Simulation summary

We ran rVV10 on alpha-SnO (space group #129) (-1% biaxial strain in the (001) plane) and found that its cell volume per atom is 18.5 Å³/atom. In experiments on unstrained SnO (P4/nmm), the volume is 18.13 Å³/atom (296 K, diffraction).